Lattice constant a, by material and method

BaAl2O4 (P6322). Calculations give 5.204 Å with r²SCAN and 5.208 Å with HSE06. Measurements give 5.224 Å.

Sr2NCl (R-3m). Calculations give 3.853 Å with GGA-PBEsol, 3.889 Å with r²SCAN and 3.913 Å with GGA-PBE. In the lab it is 3.889 Å (powder diffraction).

LiNbO3 (R3c). Calculations give 5.067 Å with LDA. Experiment gives 5.151 Å (293 K, diffraction), 5.148 Å (single crystal, congruent composition) and 5.147 Å (hexagonal).

Ca2Sb (I4/mmm). Calculations give 4.784 Å with GGA-PBE and 4.705 Å with GGA-PBEsol. Experiment gives 4.69 Å (tetragonal) and 4.67 Å (X-ray diffraction).